DFT results

According to HSE06@PBE, a slab model of the (110) surface of HgTe (about 12 Å thick, with Se for the outermost Te) has a calculated energy gap of 0.72 eV.
According to DFT-PBE, ZrHf₂TiN₄ (Cm) has a calculated energy gap of 0.00 eV.
According to WC, an ordered CuIn₀.₅Al₁.₅(110) slab (Fmm2) (6.5 Å film) has a calculated energy gap of 0.00 eV.
As measured, bulk AlCu (C2/m) has a band gap of 0 eV (metallic, no gap). At the DFT-PBE level, an eta2-AlCu(100) slab (10.9 Å film) shows a calculated energy gap of 0.00 eV.
When bulk ZrN (Fm-3m) is measured, the band gap is 0 eV (a metal, no gap). At the rev-vdW-DF2 level, the (001) surface of rock-salt ZrN (Fm-3m) (11.4 Å film) shows a calculated energy gap of 0.00 eV.
According to r²SCAN+D3(BJ), a sheet of SbBr3 (R-3) (4 layers) has a calculated energy gap of 2.94 eV.
According to DFT-r2SCAN, BiSbMnFeO6 (R3) has a calculated energy gap of 0.00 eV.
According to DFT-r2SCAN, an ordered Ta₀.₂₅Nb₀.₇₅O₂(010) slab (Cmmm) (3.5 Å film) has a calculated energy gap of 0.00 eV.
According to HSE06@PBE, an ordered Ge₀.₂₅Si₀.₇₅(010) slab (Imm2) (12.8 Å film, hydrogen-capped) has a calculated energy gap of 1.15 eV.
Measurements on CuI (zincblende, F-43m) find a band gap of 3.1 eV. At the DFT-HSE06 level, wurtzite CuI (P6₃mc) shows a calculated energy gap of 2.60 eV.
At the HSE06@PBE level, RbInS₂ (I4̄2d) shows a calculated energy gap of 2.85 eV.
According to DFT-PBEsol, a free-standing 2D crystal of ordered Sn₀.₅Ge₀.₅S has a calculated energy gap of 1.47 eV.
According to DFT-PBEsol, a Ta₂Nb₂CN₃(010) slab (C2/m) (6.0 Å film) has a calculated energy gap of 0.00 eV.
At the HSE06@PBE level, ordered SnS₀.₅Se₀.₅ (Amm2) (remark: doubtful: the k-points may have missed a band edge, or a crossing of bands) shows a calculated energy gap of 0.69 eV.
Experimentally, PbSbO2Br (alloy, I4/mmm) has a band gap of 2.67 eV (UV/Vis diffuse reflectance). At the DFT-PBE level, PbSbO2Br (I4mm) shows a calculated energy gap of 1.43 eV.
At the DFT-r2SCAN level, a free-standing 2D crystal of NbMoS₄ shows a calculated energy gap of 0.00 eV.
Measurements on NbNO (P21/c) find an optical gap of 2.1 eV (at an unstated temperature, on a film). According to DFT-PBE, NbNO (C2/m) has a calculated energy gap of 1.61 eV.
Experimentally, In0.5Ga0.5N (alloy, wurtzite, P63mc) has a band gap of 1.75 eV (film, 295 K, optical absorption). According to HSE06@PBE, ordered In₀.₅Ga₀.₅N (P4̄m2) has a calculated energy gap of 1.16 eV.
As measured, bulk PbS0.5Se0.5 (alloy, Fm-3m) has a band gap of 0.33 eV (300 K). At the PW91 level, an ordered PbS₀.₅Se₀.₅(112̄0) slab (R3̄m) (6.4 Å film) shows a calculated energy gap of 0.00 eV.
At the DFT-PBE level, a sheet of WVSeS3 shows a calculated energy gap of 0.00 eV.
According to DFT (LDA), a sheet of HfSeTe (P2/m) (2 layers) has a calculated energy gap of 0.00 eV.
Experiment gives bulk MnAlGe (P4/nmm) a band gap of 0 eV (metallic, no gap). According to DFT-PBEsol, a Cu2Sb-type MnAlGe(100) slab (9.6 Å film) has a calculated energy gap of 0.00 eV.
In the lab, bulk ZrO2 (monoclinic, P21/c) shows a band gap of 5.83 eV (direct). According to HSE06@PBE, a monoclinic ZrO₂(010) slab (5.2 Å film) has a calculated energy gap of 3.65 eV.
According to DFT-PBE, the (110) surface plane of schiavinatoite (BNbO₄) (4.4 Å film) has a calculated energy gap of 2.47 eV.
As measured, SnSSe (alloy, P-3m1) has a band gap of 1.59 eV (nanostructure, diffuse reflectance). At the PBE0@PBE level, a free-standing 2D crystal of Janus SnSSe (4 layers) shows a calculated energy gap of 1.76 eV.
Measurements on Si0.5Ge0.5 (alloy, amorphous) find an optical gap of 1.45 eV (film, hydrogenated a-Si,Ge:H, about 50 at.% Ge, glow discharge, Tauc plot). According to HSE06@PBE, an ordered Si₀.₅Ge₀.₅(001) slab (C2/c) (5.6 Å film, hydrogen-capped) has a calculated energy gap of 2.81 eV.
As measured, bulk SrTe (Fm-3m) has a smallest direct gap of 3.6 eV (optical spectroscopy). At the HSE06@PBE level, a B1 SrTe(110) slab (11.7 Å film) shows a calculated energy gap of 2.17 eV.
In the lab, bulk MoN (P63mc) shows a band gap of 0 eV (a metal, no gap). According to DFT-PBE, a delta1-MoN(112̄0) slab (7.2 Å film) has a calculated energy gap of 0.00 eV.
According to DFT-HSE06, the (100) surface of PNbS4 (I-4) (11.3 Å film) (remark: doubtful: the cells may differ in a second way, such as a distortion that only some of them made, so their differences needn't come from the stated change) has a calculated energy gap of 1.66 eV.
At the r²SCAN+rVV10 level, a free-standing 2D crystal of GeSb₂Te₄ (R3m) (2 layers) (remark: doubtful: the gap is so narrow that the bands may be crossed or inverted) shows a calculated energy gap of 0.06 eV.
According to HSE06@PBE, a Cd₃SeS₂(110) slab (Cmc2₁) (12.6 Å film) has a calculated energy gap of 2.34 eV.
According to PBE+D3(BJ), a free-standing 2D crystal of LiO₄I (I4₁/a) (1 layer) has a calculated energy gap of 2.48 eV.